Calculated properties

Hg6MgZnS6Se2 (Cm) was studied in LDA (remark: doubtful: it includes the strain energy of another functional's geometry), where its enthalpy of formation equals -0.45 eV atom⁻¹.
Within PBEsol, the point defect P(N) (next to 6 Hf) in C1 Hf1 N1 Zr1 (R3m) (1 in 8) is found to have a substitution energy E_sub of 3.15 eV.
The (110) surface plane of cubic AlSb (8.7 Å film) was studied in PBEsol, where its mean nearest-neighbor separation equals 2.659 Å, its film thickness (nucleus to nucleus) equals 7.135 Å and its closest atom–atom distance equals 2.649 Å.
Within PBE+D3(BJ), the point defect P(S) (site 2 of 3) in ordered Mg₀.₂Hg₀.₈S (I4̄m2) (10% P) (remark: doubtful) is found to have a total spin moment per cell of 0.329 μB and a largest local magnetic moment (spin contribution) of 0.135 μB.
The (110) surface plane of zinc-blende AlAs (F4̄3m) (10.1 Å film) was studied in LAK, where its theoretical VBM–CBM gap equals 1.40 eV. Experiment gives bulk AlAs (F-43m) a band gap of 2.16 eV.
Within AM05, the (110) surface plane of Al1 Hf1 Pd1 (F4̄3m) (8.7 Å film) is found to have a D(E) averaged from about 0.2 eV below to about 0.2 eV above EF of 0.990 states/eV per atom.
Within PBEsol, the neutral point defect Ta(Fe) in Fe1 Sb1 Ta1 (I4̄m2) (under -0.5% of biaxial strain in the (001) plane (on the ordered crystal's own axes), 24-atom cell) (remark: doubtful: the moment doesn't fit the electron count, so bands are partly filled on this k-mesh) is found to have a theoretical widest band gap in the vicinity of the Fermi level of 0.376 eV and a theoretical ε(lowest unoccupied) − ε(highest occupied) of 0.000 eV. In experiments on undoped Fe1 Sb1 Ta1 (F-43m), the band gap is 0.53 eV (room-temperature FTIR reflectance).
The (001) surface of RuCo (P2/m) (19.1 Å film) was studied in MACE-MPA-0 (machine-learned potential), where its surface energy σ equals 2.14 J/m2.
The (112̄0) surface plane of Cu1 Eu1 O2 (R3̄m) (3.7 Å film) was studied in PBE, where its largest local magnetic moment (spin contribution) equals 6.169 μB.
Within PBEsol, the point defect Ga(Fe) (site 2 of 2) in Co1 Fe1 Si1 (P3̄m1) (under -1.2% of biaxial strain in the (0001) plane (on the ordered crystal's own axes), 25% Ga) is found to have a D(E) averaged from about 0.4 eV below to about 0.4 eV above EF of 0.675 states/eV per atom, a spin polarization near the Fermi level of 2.77 %, a total spin moment per cell of 6.909 μB and a largest local magnetic moment (spin contribution) of 2.688 μB.
Zn5Se3Te2 (Imm2) was studied in Stillinger-Weber (force field), where its isotropic shear modulus μ (Hill approximation) equals 31.88 GPa, its Hill-averaged Young's modulus equals 83.84 GPa, its Poisson's ratio (Hill) equals 0.315, its isotropic aggregate VP equals 4.661 km s⁻¹, its transverse sound velocity vt of the polycrystalline aggregate equals 2.422 km s⁻¹ and its elastic Debye temperature θD equals 275.9 K.
Within TPSS, I substituting for Se in a sheet of Al2SeS (1 in 9) (remark: doubtful: it includes the strain energy of another functional's geometry) is found to have a substitution energy E_sub of 1.96 eV.
The (110) surface plane of bcc Nb (7.0 Å film) was studied in revPBE (remark: doubtful: it includes the strain energy of another functional's geometry), where its surface energy σ equals 2.01 J/m2. Experimentally, Nb (Im-3m) has a mean surface energy of 2.1 J/m² (high temperature, printed temperature unit doubtful).
Within PBEsol, the (100) surface plane of Au1 Co1 Si2 (Pmn2₁) (5.2 Å film) is found to have a surface energy σ of 1.58 J/m2.
Hf3Ge2SiN8 (C2/m) was studied in PBEsol, where its mean Ge–neighbor distance (4 nearest neighbors) equals 2.027 Å and its mean Hf–neighbor distance (4 nearest neighbors) equals 2.077 Å.
Within PBE, the (101̄0) surface plane of NiAs-type RhBi (10.9 Å film) is found to have a D(E) averaged from about 0.2 eV below to about 0.2 eV above EF of 0.507 states/eV per atom.
Within PBE, the (11-20) surface of δ-AuSn (P63/mmc) (4.3 Å film) (remark: doubtful: it includes the strain energy of another functional's geometry) is found to have a surface energy σ of 0.53 J/m2.
Within MACE-MPA-0 (machine-learned potential), the (010) surface plane of Ni1 Pd1 Si2 (P2₁/m) (8.5 Å film) is found to have a surface energy σ of 1.58 J/m2.
Cu3AgSO (R3m) was studied in PBE, where its average volume per atom equals 17.2 Å³ per atom.
The (112̄0) surface plane of B1 Be1 Ti1 (P6̄m2) (6.6 Å film) was studied in PBEsol (remark: doubtful: it includes the strain energy of another functional's geometry), where its surface energy σ equals 3.49 J/m2.
Within PET-MAD-S 1.6 (machine-learned potential), ordered Hf₀.₅Zr₀.₅C (R3̄m) is found to have an average volume per atom of 12.8 Å³ per atom.
Within r2SCAN+D3(BJ), a sheet of ordered In₀.₅Ga₀.₅S (P3̄m1) (2 layers) is found to have a theoretical minimum direct band gap of 2.050 eV.
The (110) surface plane of Sc1 Si4 V1 (F222) (4.1 Å film) was studied in PBE (remark: doubtful: it includes the strain energy of another functional's geometry), where its surface energy σ equals 1.23 J/m2.
Within BLYP+D3(BJ), In6Al2P6SbAs (Cm) is found to have a harmonic average of the effective mass of holes over crystal directions of 0.157 m_e and a ΔE_mix vs. Aem2 In₃AlP₃As and Aem2 In₃AlP₃Sb of 2.899 meV/atom.